Computed values

We ran vdW-DF-C09 on RbBaI3 (space group Pnma) (remark: doubtful: the result may have an error that comes from the set-up or the analysis) and found that its mean electron mass is 0.50 m_e.
We ran HSE06@PBE on the ordered In₀.₅Al₀.₅P₀.₂₅As₀.₇₅(010) surface (space group Cm) (8.2 Å thin film) and found that its calculated band gap is 1.86 eV.
We ran DFT-r2SCAN on Al replacing Si (AlSi) (site 3 of 3) in Ta₂Ti₃Si₃ (space group Ama2) (1 of 12 replaced) and found that its lattice constant a is 5.165 Å, its lattice constant b is 7.531 Å, its lattice constant c is 12.95 Å, its mean distance from the doped site to its 11 nearest neighbours is 2.760 Å and its change in volume per atom is 0.650 %.
We ran r2SCAN+D3(BJ)-ATM on a 2D slab of ordered SnS₁.₅Se₀.₅ (space group Cm) (number of layers: 1) (remark: doubtful) and found that its ionization energy is 6.59 eV.
We ran DFT-PBE on CrHf₂CN₂ (space group I4mm) and found that its density of states within about 0.4 eV of the Fermi level is 0.259 states/eV per atom, its spin polarisation near the Fermi level is 4.93 % and its largest spin moment on one atom is 2.267 μB.
We ran PBE0 on a neutral Mn-on-Li antisite (MnLi) (site 4 of 4) in Mn₃Nb₃Li₄Te₂O₁₆ (space group Cm) (periodic cell with 28 atoms) (remark: not the ground state; doubtful) and found that its calculated widest gap near the Fermi level is 1.749 eV.
When ordered Cd₀.₃₇₅Mg₀.₆₂₅S₀.₆₂₅Se₀.₃₇₅ (space group Cm) is calculated with DFT-PBE, the energy of formation is -1.08 eV/atom.
When NbZrTiN3 (space group Fmm2) is calculated with DFT-r2SCAN, the density of states within about 0.4 eV of the Fermi level is 0.399 states/eV per atom.
When Ca replacing Y (CaY) (20-fold site) in Co₄YB (space group P6/mmm) (1 of 6 replaced) is calculated with DFT-PBEsol, the lattice constant a is 4.941 Å, the lattice constant c is 6.728 Å, the mean distance from the doped site to its 20 nearest neighbours is 3.078 Å and the change in volume per atom is 0.304 %.
We ran PET-OMat-S (machine-learned potential) on a neutral vacant Si site (VSi) in ordered Ni₃Ge₀.₅Si₀.₅ (space group P4/mmm) (32 atoms per supercell, pure elements as reference) and found that its defect formation energy is 3.50 eV.
When VTiLa₆O₁₂ (space group P6̄2m) is calculated with PET-OMat-S (machine-learned potential), the volume is 20.4 Å³/atom.
When CuAl (space group P6̄m2) is calculated with DFT (LDA), the volume is 12.8 Å³/atom. Measurements on CuAl (C2/m) find a volume of 14.03 Å³/atom (diffraction).